{"compound": "HfZrAl6", "space_group": "Cmcm", "method": "DFT (r2SCAN)", "calculated VBM–CBM gap [eV]": 0.00}
{"compound": "Ga5P3As2", "space_group": "R3m", "method": "revTPSS", "calculated VBM–CBM gap [eV]": 1.20, "measured": "GaAs0.4P0.6 (alloy, F-43m): band gap = 2.1 eV (300 K)"}
{"compound": "ScIn2AlN4", "space_group": "Cm", "system": "(010) facet, 8.5 Å slab", "method": "hybrid DFT (HSE06)", "calculated VBM–CBM gap [eV]": 2.18}
{"compound": "ordered Sc0.75Al0.25N", "space_group": "Pmmm", "method": "DFT (LDA)", "remark": "doubtful: the gap is so narrow that the bands may be crossed or inverted", "calculated VBM–CBM gap [eV]": 0.14}
{"compound": "FeNiB2", "system": "thin (010)-oriented layer, slab thickness of about 7 Å, indexed in the ordered cell, Fe atoms nearest the surface replaced with Pd", "method": "DFT (PBE)", "calculated VBM–CBM gap [eV]": 0.00}
{"compound": "scheelite-type PbMoO4", "system": "(001) facet, 12.0 Å slab", "method": "DFT (PBEsol)", "calculated VBM–CBM gap [eV]": 2.50}
{"compound": "alpha-quartz SiO2", "space_group": "P3221", "system": "(0001) surface, 5.5 Å film", "method": "DFT (PBE)", "calculated VBM–CBM gap [eV]": 3.40, "measured": "bulk SiO2 (quartz, P3121): band gap = 9.0 eV (approximate)"}
{"compound": "LuCuNI", "space_group": "P3m1", "method": "HSEsol", "calculated VBM–CBM gap [eV]": 2.25}
{"compound": "orthorhombic Ag2SO4", "system": "(010) facet, 11.3 Å slab", "method": "HSE06@PBE", "calculated VBM–CBM gap [eV]": 3.02, "measured": "Ag2SO4 (Fddd): optical gap = 3.86 eV (at room temperature, by diffuse reflectance, on a polycrystalline sample)"}
{"compound": "ordered GeTe0.5Se0.5", "space_group": "R3m", "system": "(11-20) facet, 8.1 Å slab", "method": "DFT (PBEsol)", "calculated VBM–CBM gap [eV]": 0.57}
{"compound": "BiSbTe3", "space_group": "P21/m", "method": "r2SCAN+rVV10", "calculated VBM–CBM gap [eV]": 0.26}
{"compound": "SrMgO2", "space_group": "Pnma", "system": "(001) surface, 16.3 Å film", "method": "PBE+D3(BJ)", "calculated VBM–CBM gap [eV]": 2.86}